Computed values

We ran r²SCAN on Mg3Zr12Zn (P4/mmm) and found that its mean atomic volume is 22.0 Å³/atom.
We ran r²SCAN on NbRuSr2O6 (I4/m, no. 87) and found that its mean atomic volume is 12.6 Å³/atom.
When U3PaRb3S8 (R-3m, no. 166) is calculated with r2SCAN+rVV10, the mean atomic volume is 30.0 Å³/atom.
We ran r²SCAN on Zn5Au2La (Immm, no. 71) and found that its mean atomic volume is 18.7 Å³/atom.
We ran r²SCAN on UThNa2N4 (P2/m, no. 10) and found that its mean atomic volume is 15.7 Å³/atom.
We ran r²SCAN on TiP2S6 (Fdd2, no. 43) and found that its mean atomic volume is 26.4 Å³/atom. Experimentally, it has a volume of 24.13 Å³/atom (diffraction).
We ran r²SCAN on Ni9FeSb2 (P4/mmm, no. 123) and found that its mean atomic volume is 12.0 Å³/atom.
We ran r²SCAN on In2Ca5P6 (Pbam, no. 55) and found that its mean atomic volume is 23.4 Å³/atom.